DFT results

ZrSiSe4 in I41/amd was studied in HSE, where its calculated smallest direct gap equals 1.866 eV, its shear modulus (Hill average) equals 35.09 GPa, its Young's modulus (Hill average) equals 90.63 GPa, its elastic constant C11 equals 116.5 GPa, its elastic constant C12 equals 25.35 GPa and its elastic constant C13 equals 50.21 GPa.
Within TM, MoF6 (molybdenum hexafluoride) in Pnma is found to have a calculated smallest direct gap of 4.023 eV.
ordered In0.4Al0.6P in R3m ((0001)-plane biaxial strain: +2%, cell clamped out of plane) was studied in GGA-PBEsol, where its calculated smallest direct gap equals 1.378 eV.
O7SrTi2Zr in C2 (same cell size and shape as CaZrTi2O7) was studied in revTPSS, where its calculated smallest direct gap equals 3.653 eV.
Within PBEsol+D3, ZnBr2 in I-42d is found to have a calculated smallest direct gap of 3.190 eV.
Within HSE, La4PdO7 in C2/m (+1% uniaxial strain along [001]) is found to have a calculated smallest direct gap of 2.600 eV, an energy relative to the unstrained cell of 0.483 meV/atom and a uniaxial stress, positive in tension of 1.173 GPa.
SeTe2 in R3m ((0001) plane strained biaxially by +1.2%) was studied in M05-2X, where its calculated smallest direct gap equals 2.674 eV.
In3GaP4 in I-42m was studied in HSE, where its calculated smallest direct gap equals 1.636 eV. Experimentally, In0.75Ga0.25P (P63mc) has a band gap of 1.6 eV (nanostructure, 10 K, photoluminescence assigned to band-to-band emission).
PbSe2Zn in I-42d was studied in GGA-PBEsol, where its calculated smallest direct gap equals 1.128 eV.
Within HSE, double perovskite Ba2MoO6Zn is found to have a calculated smallest direct gap of 3.792 eV.
Cu4Ge2TeSSe4 in Cm (-3% biaxial strain in the (010) plane) was studied in GGA-PBEsol (remark: doubtful: the gap is so narrow that the bands may be crossed or inverted), where its calculated smallest direct gap equals 0.113 eV.
ordered WSe0.25Te1.75 in Pm was studied in r²SCAN+rVV10, where its calculated smallest direct gap equals 0.942 eV.
C6H6I2N2O in P-1 was studied in DD-RSH-CAM, where its calculated smallest direct gap equals 4.227 eV.
Within DSH, CaO4Sb2 in I4/mmm (same cell size and shape as CaIn2O4) is found to have a calculated smallest direct gap of 2.850 eV.
HfS8SnTi2 in P3m1 (pressure: 3 GPa) was studied in HSE06+D3, where its calculated smallest direct gap equals 1.213 eV and its hole mass (harmonic mean over directions) equals 0.773 m_e.
Within rev-vdW-DF2, CdGeI4 in C2/m (pressure: 8 GPa) is found to have a calculated smallest direct gap of 1.862 eV.
Cl6MgZn2 in C2/m ((001) plane strained biaxially by -2.25%) was studied in r²SCAN+rVV10, where its calculated smallest direct gap equals 5.200 eV.
ZnO (zinc oxide) in P3m1 (ε_[11-20] = +1.2%, uniaxial) was studied in DD-RSH-CAM, where its calculated smallest direct gap equals 3.220 eV and its median energy of the optical transitions equals 11.31 eV. In experiments on unstrained ZnO (hexagonal, P63mc), the band gap is 3.3 eV.
Cl6KLaLi2 in R3 was studied in sX-LDA, where its calculated smallest direct gap equals 6.160 eV.
CdO6SrTaY in F-43m was studied in B3LYP, where its calculated smallest direct gap equals 4.166 eV.
Within evGW0@r²SCAN, Cd2SSe2Zn in Cmc21 is found to have a calculated smallest direct gap of 2.163 eV.
Within GW (G₀W₀@r²SCAN), Pb4Se5Sn in R-3m (pressure: 4.5 GPa) (remark: doubtful: the gap is so narrow that the bands may be crossed or inverted) is found to have a calculated smallest direct gap of 0.065 eV.
C2N2Se in Cmce (pressure: 6 GPa) was studied in HISS, where its calculated smallest direct gap equals 4.584 eV.
Within GLLB-SC, Bi2WO6 (bismuth tungstate) in Aea2 ((100) plane strained biaxially by +1%) is found to have a calculated smallest direct gap of 3.897 eV.
InS in Pnnm (+1% uniaxial strain along [001]) was studied in GLLB-SC, where its calculated smallest direct gap equals 2.965 eV. Experiment gives unstrained InS (orthorhombic, Pnnm) a smallest direct gap of 2.58 eV (single crystal, 10 K, optical absorption).
Within HSE, AsCdNaO4 in I-4 is found to have a calculated smallest direct gap of 4.402 eV and a hole mass (harmonic mean over directions) of 4.681 m_e.
BaCu2O2 in I41/amd (+3% axial strain along [001] at fixed cross-section) was studied in HSE, where its calculated smallest direct gap equals 2.938 eV, its energy relative to the unstrained cell equals 5.900 meV/atom and its uniaxial stress, positive in tension equals 3.555 GPa.
As4CsN3O6 in P6/mmm (strained +3.6% in shear between [1-100] and [11-20]) was studied in mBJ, where its calculated smallest direct gap equals 4.181 eV.
Within WC, cotunnite HfO2 in Pnma (-1% uniaxial strain along [010]) is found to have a calculated smallest direct gap of 3.216 eV. As measured, unstrained HfO2 (monoclinic, P21/c) has a smallest direct gap of 5.61 eV (powder, 300 K, diffuse reflectance).
Within HSE, O5SW2 in P4mm (strained +1.2% in shear between [001] and [110]) is found to have a calculated smallest direct gap of 1.806 eV, an energy relative to the unstrained cell of 0.063 meV/atom and a shear stress of 0.075 GPa.
stannite-type Cu2SiTe4Zn was studied in revPBE0, where its calculated smallest direct gap equals 1.827 eV. Measurements on Cu2SiTe4Zn (I-42m) find a band gap of 1.47 eV (tetragonal).
stannite-type Cu2HgSnTe4 ((100) plane strained biaxially by +3%) was studied in PBE0 (remark: doubtful: the run may have ended in a false, metastable or unconverged electronic or spin state), where its calculated smallest direct gap equals 0.197 eV.